Computed values

crystal	symmetry	case	method	remark	result	measured
SnWS3Se	-	2D form	r2SCAN meta-GGA	-	density of states N(E) averaged over approximately EF ± 0.2 eV 0.211 states/eV per atom	-
Zn2Si	I41/amd	on the lattice of Zn2Ge	DFT (PBEsol)	-	mean nearest-neighbour (NN) spacing 2.724 Å; mean distance between the silicon site and the 16 closest atoms 3.054 Å	-
HfCl3	R-3	-	PET-OMAD-S (machine-learned potential)	doubtful: it includes the strain energy of another functional's geometry	formation energy per atom -1.7 eV per atom	HfCl3 (phase not stated): formation enthalpy = -778 kJ/mol
ThGa2	P6/mmm	+1.5% biaxial strain parallel to (0001), zero out-of-plane strain	DFT (PBEsol)	-	mean nearest-neighbour (NN) spacing 2.729 Å; shortest center-to-vertex distance in the Ga coordination polyhedron 2.473 Å; longest Ga–X distance (X = first-shell neighbor) 2.473 Å	-
cesium metaniobate	P4mm	-	DFT (PBE)	-	formation energy per atom -2.5 eV per atom	-
beta-Zr2N2S	-	under 3 GPa	DFT (PBE)	-	calculated Eg 0.6 eV	Zr2N2S (P63/mmc): optical gap = 2.9 eV (film, nanostructure, 99 nm, ellipsometry)
lead zirconate titanate 50/50	P4mm	-	MACE-MPA-0 (machine-learned potential)	-	E − E(I4mm) -11.87 meV atom⁻¹	-
Ga2HfZrP4F2	Imm2	under 6 GPa	r2SCAN meta-GGA	doubtful: the gap is so narrow that the bands may be crossed or inverted	calculated minimum direct energy gap 0.040 eV	-
In3As2Sb	I-4m2	-	MACE-MPA-0 (machine-learned potential)	-	elastic constant C44 27.45 GPa; VRH Poisson's ratio 0.324; empirical-model Hv 2.825 GPa; longitudinal sound speed in the polycrystalline material 3.667 km s⁻¹; transverse acoustic velocity vT in polycrystalline form 1.869 km s⁻¹; elastic Debye temperature θD 196.7 K	-
YIn2GaO6	R3	-	DFT (PBE)	-	ρ 6.354 g cm⁻³; mean nearest-neighbour (NN) spacing 2.084 Å; lattice parameter a 5.492 Å; lattice parameter c 14.53 Å; mean distance between the yttrium site and the 6 closest atoms 2.294 Å	-
GeSb2Se2Te2	R3m	+1.6% biaxial strain in the (0001) plane, other dimensions held	rev-vdW-DF2	-	total energy per atom referenced to zero strain 4.549 meV atom⁻¹; average in-plane stress (tensile positive) 1.569 GPa	-
CaSrCuO3	Imm2	-	DFT-LDA	-	formation energy per atom -2.4 eV per atom	-
HfNbGe2Si2	C2	-1% uniaxial strain along [010]	DFT (PBE)	-	longest Hf–X distance (X = first-shell neighbor) 3.347 Å; average Poisson strain 0.117 %	-
Ti3Sn	Pm-3m	+0.75% uniaxial strain along [001]	SCAN	-	density of states N(E) averaged over approximately EF ± 0.2 eV 1.204 states/eV per atom; average band velocity magnitude at EF 1.932 10⁵ m/s	-
CdHgCl4	C2/m	-	PET-MAD-S 1.6+D3(BJ) (machine-learned potential)	-	isotropic shear modulus μ (Hill approximation) 8.47 GPa; VRH Young's modulus 22.83 GPa; VRH Poisson's ratio 0.347	-
SnGeS4	P2/m	+6.75% shear, axes [010] and [001]	HSE06@PBE	-	calculated Eg 1.3 eV	-